DFT results

Within PBEsol, orthorhombic FeBiI(100) surface (Pmn2<sub>1</sub>) (5.6 Å slab) is found to have a largest spin moment on one atom of 2.184 μB. A sheet of FeNiI4 (P21/m) (1 layer) was studied in r2SCAN, where its largest spin moment on one atom equals 3.516 μB. tetragonal Sr<sub>2</sub>ZrMnO<sub>6</sub> (P4/mmm) was studied in PW91 (remark: not the ground state), where its largest spin moment on one atom equals 2.747 μB. Within AM05, tetragonal FeTa<sub>2</sub>O<sub>6</sub>(100) surface (P4<sub>2</sub>/mnm) (9.6 Å slab) is found to have a largest spin moment on one atom of 3.634 μB. A neutral Zn vacancy defect (next to 3 S and 1 Se) in rhombohedral Zn<sub>2</sub>SSe (R3m) (calculated in a cell of 28 atoms) was studied in PBE+D4, where its largest spin moment on one atom equals 0.000 μB. Within PBE+U, a free-standing 2D crystal of MnPtS<sub>4</sub> is found to have a largest spin moment on one atom of 3.427 μB. Within PBEsol, a neutral W vacancy defect in ReO3-type WO<sub>3</sub> (calculated in a cell of 32 atoms) (remark: doubtful) is found to have a largest spin moment on one atom of 0.728 μB. A free-standing 2D crystal of rhombohedral GeCr<sub>2</sub>SiTe<sub>6</sub> (R3) (3 layers thick) was studied in r2SCAN+rVV10, where its largest spin moment on one atom equals 3.138 μB. Within PBEsol+U, Sc2FeCoO6 (R3) is found to have a largest spin moment on one atom of 4.252 μB. A free-standing 2D crystal of monoclinic CdMnCl<sub>4</sub> (P2/m) (layer number N = 1) was studied in rev-vdW-DF2, where its largest spin moment on one atom equals 4.437 μB. cubic Eu<sub>2</sub>Cl<sub>3</sub>F (Pn-3m) was studied in PBEsol, where its largest spin moment on one atom equals 6.683 μB. Within r2SCAN, CrBr3 (R-3) is found to have a largest spin moment on one atom of 3.046 μB. When CrBr3 (R-3) is measured, the ordered moment is 2.83 μB (rhombohedral BiI3 type, for Cr, polarized neutron diffraction). Within PBE+U, MnBi2Te4 (R-3m) is found to have a largest spin moment on one atom of 4.498 μB. In experiments on it, the ordered moment is 4.04 μB (for Mn, 10 K, neutron powder diffraction). monoclinic Na<sub>2</sub>CuF<sub>4</sub> (P2<sub>1</sub>/c) was studied in LDA, where its largest spin moment on one atom equals 0.692 μB. A free-standing 2D crystal of CoCl<sub>2</sub> was studied in PBE, where its largest spin moment on one atom equals 2.510 μB. The (001) surface of rutile CrO2 (P42/mnm) (5.8 Å film) was studied in PBEsol (remark: doubtful), where its largest spin moment on one atom equals 2.007 μB.